zinc phosphorus trisulfide in C2/m, start: r²SCAN / GW (G0W0 from r2SCAN) / calculated band gap: 3.6 eV [observed: band gap = 3.5 eV]
TlSmW2O8 in C2/c / DFT-HSE06 (remark: 4f levels left out) / calculated band gap: 4.3 eV
MgMo3S4 in P-1 / DD-r2SCANH with spin-orbit coupling / calculated band gap: 1.8 eV
chalcopyrite copper gallium sulfide / DD-r2SCANH with spin-orbit coupling / calculated band gap: 2.3 eV [observed: band gap = 2.48 eV (chalcopyrite, polycrystal, 300 K, direct, photoacoustic spectroscopy)]